Calculated properties

Crystal; Space group; Theory; Remark; Highest optical phonon frequency at Γ [cm^-1]; expt.
CsSc5S8; C2/m; r2SCAN; without LO-TO splitting; 382; -
Ga2AlAsSe3; Cm; r²SCAN+rVV10; without LO-TO splitting; 421; -
GaCrSe3; Pnma; r2SCAN; without LO-TO splitting; 293; -
MnGe2F6; P21/c; r²SCAN+U; without LO-TO splitting; 548; -
ZnSe; Fm-3m; r2SCAN; "has imaginary modes; without LO-TO splitting"; 53; ZnSe (zinc blende, F-43m): highest zone-centre phonon = 205 cm⁻¹ (powder, 300 K, Raman scattering)
Co3TeO8; P63mc; r²SCAN+U; without LO-TO splitting; 754; -
Co4B6O13; I-43m; r²SCAN+U; without LO-TO splitting; 1082; -
Cu2CoF9; C2/m; r²SCAN+U; "has imaginary modes; without LO-TO splitting"; 629; -